First-principles data

According to HSE06 hybrid DFT, Ta2Co [I4/mcm, no. 140] has an average volume per atom of 15.2 Å³/atom. Experimentally, it has a volume of 15.49 Å³/atom (diffraction). According to r2SCAN meta-GGA, Na2SiSeO6 [R3, no. 146] (+0.75% biaxial strain parallel to (11-20)) has an average volume per atom of 10.6 Å³/atom. According to OFR2, CrMoSi4C6 [P3m1, no. 156] has an average volume per atom of 11.0 Å³/atom. At the PET-MAD-S 1.6 (machine-learned potential) level, Mo2AsP [Pmn21] shows an average volume per atom of 15.4 Å³/atom. At the rVV10 level, SrGe2BrCl5 [Cm, no. 8] shows an average volume per atom of 27.8 Å³/atom. According to vdW-DF-cx, Rb3AgO2 [Ibam, no. 72] has an average volume per atom of 23.5 Å³/atom. In experiments on Rb3AgO2 (P212121), the volume is 24.55 Å³/atom (diffraction). At the DFT-LDA level, SnBr3 [C2/m, no. 12] shows an average volume per atom of 35.7 Å³/atom. According to MS-PBEl, Nb3Au [P4/mmm, no. 123] has an average volume per atom of 17.6 Å³/atom. As measured, Nb3Au (Pm-3n) has a volume of 17.56 Å³/atom (diffraction). According to MACE-MPA-0 (machine-learned potential), AgIn2NiBi2 [F222] has an average volume per atom of 23.3 Å³/atom. At the HSE06 hybrid DFT level, Ni5InTe [P4/mmm, no. 123] shows an average volume per atom of 13.9 Å³/atom. At the AFQMC level, RbKCl2 [Fm-3m] shows an average volume per atom of 27.8 Å³/atom. At the r2SCAN meta-GGA level, Cu2Te2S [C2/m, no. 12] shows an average volume per atom of 22.7 Å³/atom. At the PET-OMat-S (machine-learned potential) level, FeIr2Rh [I-4m2, no. 119] (external pressure of 2 GPa) shows an average volume per atom of 13.3 Å³/atom. At the HSE12+SOC level, CaMgScWO6 [Cm] shows an average volume per atom of 11.5 Å³/atom. According to r2SCAN meta-GGA, Zr2Sn [I4/mcm, no. 140] has an average volume per atom of 22.9 Å³/atom. At the MS-B86bl level, Ba2ZrSnO6 [Fm-3m, no. 225] shows an average volume per atom of 14.7 Å³/atom. According to r²SCAN+D3(BJ)-ATM, ScHfN [P-6m2, no. 187] has an average volume per atom of 15.3 Å³/atom. According to AM05, LiCa2AlO4 [I-42m, no. 121] has an average volume per atom of 14.1 Å³/atom. At the SevenNet-l3i5+D3(BJ) (machine-learned potential) level, Lu3ScC2F4 [Cm, no. 8] shows an average volume per atom of 14.0 Å³/atom. At the r2SCAN meta-GGA level, Al2Se5 [I4/m, no. 87] shows an average volume per atom of 25.2 Å³/atom. At the MACE-MPA-0 (machine-learned potential) level, Li2NaAuO [P4/mmm, no. 123] shows an average volume per atom of 15.1 Å³/atom. At the rev-vdW-DF2 level, 2H-TaS2 [P6_3/mmc, no. 194] (+1.5% biaxial strain parallel to (0001)) shows an average volume per atom of 19.4 Å³/atom. When unstrained TaS2 (P63/mmc) is measured, the volume is 19.18 Å³/atom (diffraction). According to r²SCAN+SOC, RhPd2In3 [P4/mmm] has an average volume per atom of 17.1 Å³/atom. According to PET-OMat-S (machine-learned potential), RuRh2In3 [P4/mmm, no. 123] has an average volume per atom of 16.9 Å³/atom. According to r²SCAN+D3(BJ), C2H2O4 [P2_1/c, no. 14] (external pressure of 1 GPa) has an average volume per atom of 8.7 Å³/atom. Experimentally, C2H2O4 (P21/c) at ambient pressure has a volume of 9.65 Å³/atom (192 K, diffraction). At the DFT (PBEsol) level, Ag2SiSe3 [P21/c] (-1.2% uniaxial strain along [010]) shows an average volume per atom of 23.2 Å³/atom. At the HISS level, CoB [Pnma, no. 62] (-0.8% biaxial strain parallel to (001)) shows an average volume per atom of 7.2 Å³/atom. Experimentally, unstrained CoB (Pnma) has a volume of 7.86 Å³/atom (diffraction). According to TM, AuCu2Zn [I4/mmm, no. 139] has an average volume per atom of 13.3 Å³/atom. At the HSE06 hybrid DFT level, CuScSe2 [I-42d] shows an average volume per atom of 24.7 Å³/atom. According to r2SCAN meta-GGA, Pt4NbV3 [I4/mmm, no. 139] has an average volume per atom of 14.6 Å³/atom. At the PET-MAD-S 1.6 (machine-learned potential) level, Mg2LaHgP3 [P6_3/mmc, no. 194] shows an average volume per atom of 24.1 Å³/atom. At the r2SCAN meta-GGA level, ordered Cd0.5Zn0.5S [P3m1, no. 156] (+1% biaxial strain parallel to (0001)) shows an average volume per atom of 22.7 Å³/atom.